- tetragonal CsKVF2Br4 (I-4m2): HSE06 ρ 3.351 g/cc, nearest-neighbor distance averaged over all atoms 2.519 Å, a 7.703 Å, lattice parameter c 9.699 Å, average nearest-neighbor distance at the 12-coordinate K site 3.737 Å
- tetragonal CeCo2Si2 (I4/mmm): PBEsol ρ 7.121 g/cc, nearest-neighbor distance averaged over all atoms 2.417 Å, a 3.885 Å, lattice parameter c 9.705 Å, average nearest-neighbor distance at the 4-coordinate Co site 2.266 Å; vs measured: a = 3.96, c = 9.78 Å (diffraction)
- tetragonal Ag2Al (I4/mmm): r2SCAN bulk modulus B 110 GPa
- hexagonal Mn4SnC2As (P-6m2), at the lattice parameters of Mn4GeC2As: LDA (remark: doubtful) magnetocrystalline anisotropy energy (MAE, easy axis positive) -0.042 meV per atom, MAE per unit volume (positive for easy-axis anisotropy) -0.644 MJ/m³, orbital contribution to the magnetic moment of the most magnetic element 0.001 μB